crystal; space group; system; measured; theory; remark; result
AsBa4BiMg2Sb2; Pm, monoclinic; -; -; DFT-r2SCAN; -; computed smallest valence-to-conduction band gap at the same k-point 0.979 eV
cobalt monosilicide; Pnma, orthorhombic; ε_biax = +2.4% in the (001) plane; -; optB88-vdW; -; V/N 12.1 Å³/atom
Ga2MgN4Pb; I-42m, tetragonal; -; -; WC; -; hole effective mass (harmonic mean over directions) 0.219 m₀
As2B3InSb2; P-4m2, tetragonal; -; -; DFT-r2SCAN; doubtful: the gap is so narrow that the bands may be crossed or inverted; computed bandgap 0.14 eV
Zr2VB4; Immm; -; -; r2SCAN+rVV10; -; near-Fermi-level density of states (DOS, window half-width ≈ 0.2 eV) 0.410 states/eV per atom
Au2CoCuSn2; Immm, orthorhombic; under uniaxial strain of +0.75% in the [100] direction; -; PBEsol+DMFT; not the ground state; "largest lasting magnetic moment of any d shell in the paramagnetic regime 0.604 μ_B; largest equal-time local magnetic moment of any d shell 1.488 μ_B; mass enhancement m*/m 1.670"
LuInSi2O7; C2; -; -; DFT (LDA); -; electron effective mass 0.44 m₀
YZn3N3; P63/mmc; -; -; SevenNet-0 (machine-learned potential); -; K0 137 GPa
Ba2KO5Sb; Immm, orthorhombic; -; -; SevenNet-l3i5 (machine-learned potential); -; "Voigt–Reuss–Hill shear modulus 30.18 GPa; E_Hill 79.09 GPa; Poisson's ratio (Voigt–Reuss–Hill average) 0.310; vL (polycrystal) 4.599 km s⁻¹; polycrystalline shear wave velocity 2.412 km s⁻¹; elastic Debye temperature θD 304.6 K"
As2Lu3S; P-3m1, trigonal; -; -; WC; -; computed bandgap 0.00 eV
Ga3PSb2; I-4m2; -; -; DFT-HSE06; -; computed smallest valence-to-conduction band gap at the same k-point 0.865 eV
GePW2; P4mm, tetragonal; -; -; RPA@r2SCAN; -; E_form -0.09 eV atom⁻¹
ordered Cs0.5Li0.5CuBr2; I222, orthorhombic; under uniaxial strain of +0.5% in the [100] direction; -; MACE-MPA-0+D3(BJ) (machine-learned potential); -; V/N 31.4 Å³/atom
Cs2H2SSe; Pm, monoclinic; -; -; SevenNet-l3i5 (machine-learned potential); "doubtful: it relaxed to a cell whose proportions differ from the given one's by over 8%; without LO-TO splitting"; highest phonon wavenumber at q = 0 (without LO–TO splitting) 2834 cm-1
strontium disulfide; I4/mcm, tetragonal; -; SrS2 (C2/c): band gap = 2.47 eV (nanostructure, diffuse reflectance); DFT (LDA); -; computed bandgap 1.07 eV
GeHgS; P3m1, trigonal; -; -; r2SCAN+rVV10; -; lowest optical phonon frequency at Γ (imaginary shown as negative) 22.28 cm-1
InKSe4TaTl; I222, orthorhombic; -; -; r2SCAN+D3(BJ); -; V/N 30.4 Å³/atom
ordered In0.5Ga0.5Te; P3m1, trigonal; ε_biax = -1.2% in the (0001) plane; -; HSE06+D3(BJ); -; V/N 30.6 Å³/atom
Co6Ga2V3Zn; Immm, orthorhombic; -; -; DFT-r2SCAN; -; "near-Fermi-level density of states (DOS, window half-width ≈ 0.4 eV) 0.463 states/eV per atom; spin polarization near the Fermi level 59.69 %; Γ-point frequency of the computational cell's topmost phonon branch 290.7 cm-1; maximum site-projected spin moment 1.046 μ_B; excess enthalpy over a mechanical mixture of Fm-3m VCo2Ga and Fm-3m VCo2Zn -0.810 meV per atom"
AlB2-type magnesium diboride; -; -; -; WC; -; "near-Fermi-level density of states (DOS, window half-width ≈ 0.2 eV) 0.236 states/eV per atom; Fermi-surface average of vF 8.356 10⁵ m/s"
C54 TiGe2; Fddd; -0.5% uniaxial strain along [001]; unstrained TiGe2 (Fddd): volume = 15.97 Å³/atom (diffraction); DFT-r2SCAN; -; V/N 15.8 Å³/atom
As2LaNiPd; I-4m2, tetragonal; ε_biax = +0.5% in the (110) plane; -; DFT-PBEsol; -; "near-Fermi-level density of states (DOS, window half-width ≈ 0.2 eV) 0.389 states/eV per atom; E_strain 0.431 meV per atom; average of the two in-plane principal stresses (tension taken as positive) 0.769 GPa"
Zn2Cd2SSe2Te; Amm2; -; -; PET-OMat-S+D3(BJ) (machine-learned potential); -; K0 53 GPa
F5Fr2NbO; I4mm, tetragonal; uniaxially strained by -4.5% along [100], zero transverse strain; -; DFT-r2SCAN; -; "lowest optical phonon frequency at Γ (imaginary shown as negative) 45.82 cm-1; orientationally averaged electronic relative permittivity εr,∞ 2.298; n_avg (long-wavelength limit, mean over directions) 1.516"
B3N2P; I-4m2, tetragonal; external pressure of 12 GPa; -; SCAN; -; V/N 7.3 Å³/atom
CHfN2Ti3; Imm2, orthorhombic; -; -; MACE-MPA-0 (machine-learned potential); -; V/N 11.8 Å³/atom
BiF12MgSb; P1, triclinic; ε_biax = +3% in the (001) plane, all other strains zero; -; rVV10; without LO-TO splitting; highest phonon wavenumber at q = 0 (without LO–TO splitting) 635 cm-1
dithallium selenide; P-3m1, trigonal; -; -; DFT-HSE06; -; lowest optical phonon frequency at Γ (imaginary shown as negative) 44.46 cm-1
Ga2AlAsSb2; P3m1; +0.75% uniaxial strain along [0001]; -; DFT-r2SCAN; -; mean ε_trans -0.146 %
InN3Sc2; Immm, orthorhombic; ε_biax = -1.6% in the (010) plane; -; PET-MAD-S 1.6 (machine-learned potential); -; "directionally averaged lattice thermal conductivity κL at 300 K 18.44 W/(m·K); orientation-averaged phonon thermal conductivity at 300 K for isotopically pure material 18.46 W/(m·K)"
Al2BRh6; Fm-3m, cubic; -; -; PET-MAD-S 1.6 (machine-learned potential); -; "Voigt–Reuss–Hill shear modulus 99.15 GPa; E_Hill 259.9 GPa; stiffness matrix element C11 335.9 GPa; stiffness matrix element C12 175.3 GPa; stiffness matrix element C44 114.2 GPa; Poisson's ratio (Voigt–Reuss–Hill average) 0.311"
CdS4W; I41/a, tetragonal; -; -; DFT-HSE06; -; E_form -0.44 eV atom⁻¹